{"compound": "lanthanum actinium silver antimonide (LaAcAg2Sb4)", "space_group": "#8", "method": "r2SCAN+rVV10", "density ρ [g/cm3]": 8.11, "formation energy ΔEcp relative to the most competing phases [meV per atom]": 9, "E_coh per atom [eV atom⁻¹]": 4.04, "electronic DOS g(EF) [per eV per atom]": 0.21}
{"compound": "lutetium bismuth oxide (LuBiO4)", "space_group": "#88", "method": "HSE06+D3", "E_form [eV atom⁻¹]": -2.07}
{"compound": "Y3Mg3CuSi2", "space_group": "P-62m", "method": "r²SCAN", "bulk modulus B0 [GPa]": 73}
{"compound": "silver tantalum selenide (AgTaSe3)", "space_group": "#63", "method": "r²SCAN", "average volume per atom [A^3/atom]": 21.4}
{"compound": "zirconium ruthenium iridium arsenide (Zr4Ru4Ir3As6)", "space_group": "#139", "method": "PBE", "average volume per atom [A^3/atom]": 16.3}
{"compound": "copper palladium iodide (Cu2PdI4)", "space_group": "#2", "system": "non-spin-polarized", "method": "HSE06+D3", "theoretical band gap [eV]": 0.85}
{"compound": "lithium lutetium sulfide (Li5LuS4)", "space_group": "#111", "method": "r²SCAN", "average volume per atom [A^3/atom]": 19.1}
{"compound": "titanium copper germanide (TiCuGe2)", "space_group": "#129", "method": "r2SCAN+rVV10", "density ρ [g/cm3]": 7.25, "E_coh per atom [eV atom⁻¹]": 4.66, "electronic DOS g(EF) [per eV per atom]": 0.504}
{"compound": "lithium nitridoborate", "space_group": "#136", "method": "r²SCAN", "modulus of elasticity in shear [GPa]": 51.6, "tensile modulus [GPa]": 126}
{"compound": "rubidium potassium platinum carbide (RbKPtC2)", "space_group": "#164", "method": "HSE06", "theoretical band gap [eV]": 1.76}
{"compound": "CrV2O7", "space_group": "P-1", "system": "element: Li", "method": "r²SCAN", "average binding energy of interstitial Li [eV atom⁻¹]": 3.96, "average Li intercalation voltage [V]": 3.96, "volume expansion upon Li insertion [%]": 0.1, "E_hull of the Li-filled phase (that phase excluded from the hull) [meV per atom]": 20, "average lithium insertion voltage [V]": 3.96}
{"compound": "lithium niobium technetium telluride (Li2Nb3Tc3Te6)", "space_group": "#174", "method": "r2SCAN+rVV10", "average volume per atom [A^3/atom]": 23.5}
{"compound": "Cl5O5Pa3", "space_group": "#38", "method": "r2SCAN+rVV10", "density ρ [g/cm3]": 5.52, "formation energy ΔEcp relative to the most competing phases [meV per atom]": 110, "E_coh per atom [eV atom⁻¹]": 6.20}
{"compound": "indium tin telluride (In2SnTe4)", "space_group": "#97", "method": "r2SCAN+rVV10", "density ρ [g/cm3]": 6.10, "formation energy ΔEcp relative to the most competing phases [meV per atom]": 77, "E_coh per atom [eV atom⁻¹]": 2.98}
{"compound": "tetraberyllium boride", "space_group": "#129", "expt.": "shear modulus 135 GPa (ceramic, contains BeO and BeB2 impurities, some porosity)", "method": "r²SCAN", "modulus of elasticity in shear [GPa]": 160, "tensile modulus [GPa]": 349}
{"compound": "hafnium vanadium oxide (HfVO4)", "space_group": "#74", "method": "r²SCAN", "total magnetic moment per atom [μB/atom]": 0.00}
{"compound": "barium cadmium phosphide (BaCd2P2)", "space_group": "#164", "method": "r²SCAN", "total magnetic moment per atom [μB/atom]": 0.00}
{"compound": "K2Ag3InTe4", "space_group": "P42/nnm", "method": "HSEsol", "total magnetic moment per atom [μB/atom]": 0.00}
{"compound": "potassium cobalt fluoride (KCo2F6)", "space_group": "#11", "method": "r2SCAN+U", "theoretical band gap [eV]": 1.18}
{"compound": "vanadium difluoride", "space_group": "#149", "expt.": "VF2 (P42/mnm): volume 12.44 Å³/atom (diffraction)", "method": "r2SCAN+rVV10", "average volume per atom [A^3/atom]": 12.5}
{"compound": "rubidium barium chloride (Rb2BaCl4)", "space_group": "#139", "method": "r2SCAN+rVV10", "average volume per atom [A^3/atom]": 41.4}
{"compound": "AsNaNiO4", "space_group": "#148", "method": "r2SCAN+U", "theoretical band gap [eV]": 3.67}
{"compound": "Br4I2MoSc", "space_group": "#51", "method": "r2SCAN+rVV10", "density ρ [g/cm3]": 4.52, "formation energy ΔEcp relative to the most competing phases [meV per atom]": 36, "E_coh per atom [eV atom⁻¹]": 3.57}
{"compound": "Pa-Al compound PaAl3", "space_group": "#221", "method": "PBEsol", "electron-phonon-coupling-weighted log-average phonon energy [meV]": 21.1, "twice the first moment of the Eliashberg function α²F(ω) [meV²]": 151}